Calculated properties

crystal	symmetry	system	functional	remark	result	experiment
Cu4ZnHgGe2Se6Te2	Amm2	-	r²SCAN	-	formation energy referenced to the Amm2 phases of Cu₂HgGeSe₃Te and Cu₂ZnGeSe₃Te 12.08 meV per atom	-
HfTiS₂Se₂	No. 10	-	r²SCAN+D3(BJ)	-	a-axis lattice constant 5.973 Å; unit-cell edge length b 3.579 Å; lattice constant c 6.195 Å	-
BiIn2SbTe6	Pm	sheet, 2 layers	rVV10	-	cleavage energy 0.4 J/m2	-
Ag₂SnSb	No. 11	Ag_Sn (q = 0), periodic cell with 32 atoms	HSE06	-	DOS within ~0.4 eV of EF 0.310 states/eV per atom	-
Sn₂PtS₆	No. 12	nanosheet, thickness 1 layer	optB88-vdW	-	conduction band minimum below the vacuum level 5.1 eV	-
CuSbSe	Pnma	(010) surface, 6.1 Å film	MACE-MPA-0 (machine-learned potential)	-	surface energy σ 0.3 J/m2	-
cristobalite-like germanium(IV) selenide	No. 122	Zn_Ge, 6.25% Zn doping	PBEsol	doubtful: the moment doesn't fit the electron count, so bands are partly filled on this k-mesh	theoretical largest energy gap near the Fermi level 1.050 eV; theoretical E_gap (HOMO-LUMO) 0.000 eV	undoped GeSe2 (amorphous): optical gap = 2.2 eV (optical absorption)
Heusler NbCo2Al	Fm-3m	-	r²SCAN	-	DOS within ~0.4 eV of EF 0.244 states/eV per atom; spin polarization near the Fermi level 91.24 %; max. atomic spin moment ms 1.179 μ_B	ordered moment = 0.67 μB (for Co)
CoVO4	C2/m	(100) surface, 5.5 Å film	r²SCAN	-	VBM depth below vacuum 7.7 eV	-
Ag₃Sn	No. 44	(100) face, 7.8 Å thick	HSE06	doubtful: it includes the strain energy of another functional's geometry	surface energy σ 0.7 J/m2	-
K₂AuAgO₄	No. 38	(010) face, 4.3 Å thick	r²SCAN	-	theoretical lowest direct bandgap 1.685 eV	-
Sr2PdAl	R3m	(11-20) surface, 17.4 Å film	r²SCAN+SOC	doubtful: it includes the strain energy of another functional's geometry	surface energy σ 0.6 J/m2	-
Zr2Pd3Te10	P-1	neutral Te vacancy (site 3 of 5), 30-atom cell	r²SCAN+D3(BJ)	-	DOS within ~0.4 eV of EF 0.390 states/eV per atom	-
Mg4PtSn	R-3m	-	mBEEF	-	DOS within ~0.4 eV of EF 0.396 states/eV per atom	-
HfZrCoNi	No. 38	(110) face, 6.3 Å thick	PBEsol	-	DOS within ~0.2 eV of EF 0.934 states/eV per atom	-
ordered InP₀.₇₅As₀.₂₅	-	thin (11-20)-oriented layer, approximately 10 Å thick, {110} in cubic notation	HSE06	-	VBM depth below vacuum 5.5 eV	-